Calculations on wurtzite-derived Zn₃WN₄ (010) with r²SCAN yield an IP of 5.57 eV.
Calculations on orthorhombic Co₂Pt (010) (Cmcm, orthorhombic) with r²SCAN yield a surface energy σ of 1.95 J/m^2.
Calculations on triclinic Mn₄Sb₂S₇ (P-1, triclinic) with r2SCAN+rVV10 yield a frequency of the lowest-lying optical mode of -12 cm-1.
With r2SCAN, from the optical spectrum, we obtain for trigonal Ga₉ON₇ (P3m1, trigonal) a conduction-electron plasma energy of 2.45 eV.
With r2SCAN+rVV10, we obtain for monoclinic NaPS₂ (Cc, monoclinic) a density of 2.20 g/cm^3, an energy relative to competing phases of 82 meV atom⁻¹ and a cohesive energy of the solid of 3.43 eV atom⁻¹.
Calculations on hexagonal Ru₂B₃ (P6₃/mmc, hexagonal) with r²SCAN yield a mean atomic volume of 9.4 Å³ per atom. Experimentally, it has a volume of 9.36 Å³/atom (diffraction).
Calculations on orthorhombic GeSbSe (Pnna, orthorhombic) with HSE06+D3 yield a mean atomic volume of 27.7 Å³ per atom.
With r²SCAN, we obtain for MgGa4Al7Nb3O24 (Cm) a ΔH_f of -2.85 eV atom⁻¹.